DFT results

According to GGA-PBE, beta1-AlCu3 has a volume of 12.6 Å3/atom. At the GFN1-xTB (tight binding) level, epsilon-NTi2 (biaxially strained by +3.6% in the (001) plane) shows an energy relative to the unstrained structure of 26.47 meV per atom and a ⟨σ_∥⟩ (tension positive) of 8.812 GPa. At the r²SCAN level, CuTaW2 in P4mm, No. 99 shows a ΔH_f of 0.16 eV/atom. At the GGA-PBE level, cubic Laves phase CaPt2 shows a ΔH_f of -0.94 eV/atom. Experiment gives unstrained NiSbY (F-43m) a thermal conductivity of 2.3 W/(m K) (300 K, lattice part). According to PET-OMat-S (machine-learned potential), half-Heusler NiSbY (under uniaxial strain of +1.5% in the [001] direction) has an orientation-averaged phonon thermal conductivity at 300 K of 7.543 W/(m·K), a 300 K lattice thermal conductivity (LTC) transverse to the c axis of 7.784 W/(m·K), a lattice thermal conductivity κ_L along c at 300 K of 7.060 W/(m·K) and a lattice thermal conductivity (κ_xx + κ_yy + κ_zz)/3 at 300 K with one isotope per element of 7.738 W/(m·K). According to GGA-PBEsol, Cd3MgO4 in Pm-3m, No. 221 has a DOS within ~0.4 eV of E_F of 0.190 states/eV per atom, a Voigt–Reuss–Hill shear modulus of 58.22 GPa, a Hill Young's modulus E_H of 154.4 GPa, a frequency of the highest optical mode at Γ in the computed cell of 429.5 cm-1, an isotropic Poisson ratio (VRH) of 0.326 and a longitudinal sound velocity v_l (polycrystalline) of 5.626 km s⁻¹. According to GGA-PBEsol, Ge3Mg8Si in Pm-3m, No. 221 has a bulk modulus B_0 of 54 GPa. At the GGA-PBEsol level, GaN4ScY2 in R-3m, No. 166 shows a volume of 12.3 Å3/atom.